MoO3, sheet, -0.75% biaxial strain in its plane; PBE+SOC; ionisation energy 8.11 eV
BaCrSb2 in I4/mmm, -1.5% uniaxial strain along [001]; DFT (PBE); average volume per atom 30.3 Å³ per atom
thallium bismuth iodide TlBiI4 in Cmmm, No. 65; GW (G0W0 from PBE); calculated minimum direct band gap 1.708 eV
SrBaPb2S6 in I-42m; SevenNet-l3i5 (machine-learned potential); lowest optical-branch frequency at the BZ center (negative for an imaginary mode) -85.03 cm^-1
Ti4S5Se3 in P3m1, P3m1 order with 30% unlike pairs; DFT-LDA (remark: doubtful: it includes the strain energy of another functional's geometry); energy difference ΔE with respect to the P3m1 arrangement having 25% dissimilar-atom pairs -8.772 meV atom⁻¹
Mo4S5Se3 in Pm, +0.8% biaxial strain in the (001) plane; GFN1-xTB (tight binding); direction-averaged hole mass m_h (harmonic mean) 1.599 m_e
Ti2NbCo9 intermetallic in Cmmm, No. 65, +3.6% uniaxial deformation along [100]; r2SCAN meta-GGA; average volume per atom 11.5 Å³ per atom
GeHf4O16SiTi2 in P-4m2, No. 115; DFT (PBEsol); ρ_calc 6.948 g/cc; avg. NN distance r_NN 1.802 Å; unit-cell parameter a 6.691 Å; c lattice constant 6.227 Å; average distance from the Ti site to its 4 nearest neighbors 1.789 Å
KFeSe2 in C2/c, +2% biaxial strain in the (001) plane, other dimensions held; DFT (PBEsol); magnetization M 0.00 Bohr magnetons per atom
CoNiGe2 in P21; DFT (PBEsol); calculated electronic band gap 0.00 eV
GeHfO4 in P-3m1, No. 164, P3m1 ordering, 38% unlike pairs; r2SCAN+rVV10; calculated electronic band gap 3.09 eV
Ru2PtNi intermetallic in P4/mmm, No. 123, [100] axis strained by +2.4%, remaining dimensions unchanged; PET-OMat-S (machine-learned potential); elastic strain energy 8.807 meV atom⁻¹; uniaxial tensile stress (negative in compression) 8.409 GPa
Ge3Sn in P3m1, No. 156; DFT (PBEsol); E_f 0.05 eV/atom
AlC4Nb6Si in P-6m2, No. 187; r2SCAN meta-GGA; average volume per atom 13.2 Å³ per atom
TaMo2WAs6 in Cm, +3% uniaxial strain along [010]; PET-MAD-S 1.6 (machine-learned potential); average volume per atom 18.3 Å³ per atom
hafnium tin oxide HfSn3O8 in C222, No. 21, -1.5% isotropic strain within the (001) plane; DFT (PBEsol); elastic strain energy 3.598 meV atom⁻¹; average in-plane stress (tensile positive) -2.620 GPa
titanium tungsten molybdenum carbide Ti2WMoC4 in C2/m, No. 12; r2SCAN meta-GGA; N(E) within ~0.2 eV of E_F 0.313 states/eV per atom
GeSSe, 2D form, +1.5% in-plane biaxial strain; PET-OMat-S (machine-learned potential) (remark: without LO-TO splitting); highest optical phonon frequency at Γ 345 cm^-1
CsK intermetallic in Pm-3m, No. 221, -3% isotropic strain within the (001) plane; LAK; average volume per atom 93.1 Å³ per atom
silver bismuth iodide AgBiI4 in Imma, No. 74, shear strain of +1.5% between the [100] and [001] directions; DFT (PBE); calculated electronic band gap 0.99 eV; vs experiment: unstrained AgBiI4 (rudorffite, hexagonal setting, R-3m): band gap = 1.72 eV (powder, UV-vis diffuse reflectance)
monoclinic BaBiO3 in C2/m, No. 12, shear strain of +1.12% between the [100] and [010] directions; PET-OMat-S (machine-learned potential); elastic strain energy 0.213 meV atom⁻¹; τ_shear 0.386 GPa
Zn2NI in P3m1; PBE+D3(BJ); average volume per atom 19.5 Å³ per atom
indium aluminum selenide InAlSe3 in P6_3/mmc, No. 194; DFT (PBEsol); G_VRH 21.60 GPa; E_Hill 58.28 GPa; second-order elastic constant C11 86.96 GPa; second-order elastic constant C12 66.67 GPa; second-order elastic constant C13 36.09 GPa; second-order elastic constant C33 128.8 GPa
W2S3Se in P3m1; GFN1-xTB (tight binding); average volume per atom 17.4 Å³ per atom